Compound, Space group, Case, Method, Calculated band gap [eV], measured
PbHgTe2, R-3m, at 1 GPa, revTPSS, 0.00, -
Br1 I2 Pb1 Rb1, "Pmmm, orthorhombic", started as Pmmm, DFT-r2SCAN, 2.52, -
Cl6 P1 Rb1 Sn2, "P4/mmm, tetragonal", -, DFT (LDA), 0.00, -
As1 Cu1 F1 Zn1, "P3m1, trigonal", at 6 GPa, DFT-PBEsol, 0.00, -
C1 Hf1 N2 Zr2, "P3m1, trigonal", -, vdW-DF-cx, 0.00, -
ordered GaAs₀.₅Sb₀.₅, "P3m1, trigonal", on the lattice of Al2AsSb, DFT-PBE, 0.00, "unstrained GaAs0.5Sb0.5 (alloy, F-43m): band gap = 0.81 eV"
Bi1 Li2 O6 V1, "R3, rhombohedral", on the lattice of Li2NbBiO6, DFT-PBE, 1.24, -
Ga2 Li1 Pd1, "Fm-3m, cubic", +2.4% biaxial strain in the (001) plane, AM05, 0.00, -
ordered In₀.₂₅Ga₀.₅Al₀.₂₅P, "P-4m2, tetragonal", -, DFT-PBE, 1.44, -
ordered W₀.₅Mo₀.₅O₃, "P2₁, monoclinic", -, DFT-HSE06, 2.32, -
ordered BiSbSe₁.₅S₀.₅Te, "Pm, monoclinic", +0.75% shear strain between [100] and [010], PBE+D3(BJ), 0.54, -
wurtzite GeC, "P6₃mc, hexagonal", -, DFT-PBE, 2.35, -
ordered Cd₀.₅Zn₀.₅Se₀.₅Te₀.₅, "Pmm2, orthorhombic", -, PBE0@PBE, 2.13, -
As1 Hf1 I1, "P3m1, trigonal", -1% biaxial strain in the (0001) plane, WC, 1.03, -
Nb1 O4 Y1, "P2₁, monoclinic", -, PBE0@PBE, 5.53, "Nb1 O4 Y1 (C2/c): band gap = 4.1 eV (powder, absorption edge and luminescence excitation)"
ScGaAlN3, I4mm, -, DFT-PBE, 0.86, -
ordered In₀.₂₅Ga₀.₅Sc₀.₂₅N, "P-42m, tetragonal", -, DFT-HSE06, 2.97, -
Cu2 Li1, "P6/mmm, hexagonal", -, PBE+D3(BJ), 0.00, -
Pt1 Ru1, "P-6m2, hexagonal", -, DFT (LDA), 0.00, -
Ga1 Te1, -, 2D slab, PBE+D3(BJ), 1.48, -
Mn3Ag2Cu5, P4/mmm, +1.6% biaxial strain in the (001) plane, DFT-PBEsol, 0.00, -
Ge2 In1 Sb1 Te5, "Cm, monoclinic", +1.5% biaxial strain in the (100) plane, HSE06@PBE, 0.61, -
I1 Sc1 Se2 Sn1, "I-4m2, tetragonal", -, DFT-PBEsol, 0.52, -
cubic perovskite BaTiO₃, -, -, DFT-PBEsol, 1.76, "band gap = 3.41 eV (thermal gap from high-temperature equilibrium conductivity (above 600 C), conductivity minimum vs PO2)"